How well do first-principles methods describe CsSiB3O7 (Pna21)?

### Volume
| source | value | notes |
|---|---|---|
| DFT-r2SCAN | 13.52 Å³/atom | calculated |
| expt. | 13.35 Å³/atom | 293 K, diffraction |